[DFT (PBEsol)] NdCuAl [#189]: lattice constant a = 7.002 Å, lattice constant c = 4.099 Å, density = 6.720 g/cm³, mean distance to the nearest neighbour = 2.749 Å [expt.: a = 7.169, c = 4.122 Å (Fe2P type)]
[r2SCAN+rVV10] AgCuSe6 [C2/m], -1% biaxial strain in the (100) plane: lattice constant a = 14.74 Å, lattice constant b = 3.720 Å, lattice constant c = 7.150 Å, density = 5.528 g/cm³, mean distance to the nearest neighbour = 2.377 Å, shortest distance from Ag to its first shell of neighbours = 2.636 Å
[DFT (r2SCAN)] NbWCu2Al4 [C2]: lattice constant a = 5.198 Å, lattice constant b = 15.61 Å, lattice constant c = 8.620 Å, density = 7.291 g/cm³, mean distance to the nearest neighbour = 2.574 Å, β of the conventional cell = 90.00 °
[DFT (r2SCAN)] ordered Sr0.5Ca1.5RhAgN [#69]: lattice constant a = 7.584 Å, lattice constant b = 10.14 Å, lattice constant c = 10.36 Å, density = 5.481 g/cm³, mean distance to the nearest neighbour = 2.417 Å
[HSE06+D3] C7H7BrN2S [P-1], at 3 GPa: lattice constant a = 4.968 Å, lattice constant b = 8.339 Å, lattice constant c = 9.029 Å, density = 2.100 g/cm³, mean distance to the nearest neighbour = 1.187 Å, shortest distance from Br to its first shell of neighbours = 1.875 Å [expt.: C7H7BrN2S (P-1): a = 5.531, b = 8.532, c = 9.425 Å (single crystal, 100 K, single-crystal X-ray diffraction, on the paper's own axes)]
[DFT (PBEsol)] ordered CuCo2Sn0.75Si0.25 [#166], P = 4 GPa: lattice constant a = 4.050 Å, lattice constant c = 39.84 Å, density = 9.771 g/cm³, mean distance to the nearest neighbour = 2.409 Å, shortest distance from Sn to its first shell of neighbours = 2.491 Å, longest distance from Sn to its first shell of neighbours = 2.878 Å
[DFT (PBEsol)] ErIrSi3 [I4mm], -1.6% uniaxial strain along [001]: lattice constant a = 4.160 Å, lattice constant c = 9.640 Å, density = 8.835 g/cm³, mean distance to the nearest neighbour = 2.470 Å, shortest distance from Ir to its first shell of neighbours = 2.301 Å, longest distance from Ir to its first shell of neighbours = 2.345 Å
[DFT (r2SCAN)] ordered Hg0.75Zn0.25S0.5Se0.5 [#35], -3% [100] uniaxial strain: lattice constant a = 8.090 Å, lattice constant b = 8.419 Å, lattice constant c = 6.044 Å, density = 7.175 g/cm³, mean distance to the nearest neighbour = 2.461 Å, shortest distance from Zn to its first shell of neighbours = 2.331 Å
[DFT (r2SCAN)] V2CrMo3Mn6 [#107], P = 6 GPa: lattice constant a = 4.032 Å, lattice constant c = 17.76 Å, density = 8.872 g/cm³, mean distance to the nearest neighbour = 2.454 Å, shortest distance from Mn to its first shell of neighbours = 2.415 Å, longest distance from Mn to its first shell of neighbours = 2.851 Å
[DFT (r2SCAN)] Ba7Bi3N2 [#139]: lattice constant a = 5.422 Å, lattice constant c = 29.64 Å, density = 6.161 g/cm³, mean distance to the nearest neighbour = 3.020 Å
[DFT (r2SCAN)] ordered Sn0.25Ge0.75S [#47], P = 0.5 GPa: lattice constant a = 3.872 Å, lattice constant b = 5.497 Å, lattice constant c = 7.778 Å, density = 4.662 g/cm³, mean distance to the nearest neighbour = 2.706 Å, shortest distance from Sn to its first shell of neighbours = 2.749 Å
[DFT (r2SCAN)] CSi4 [#44], (001) in-plane biaxial strain of +4.5%: lattice constant a = 3.657 Å, lattice constant b = 18.42 Å, lattice constant c = 4.882 Å, density = 2.511 g/cm³, mean distance to the nearest neighbour = 2.089 Å, shortest distance from C to its first shell of neighbours = 1.941 Å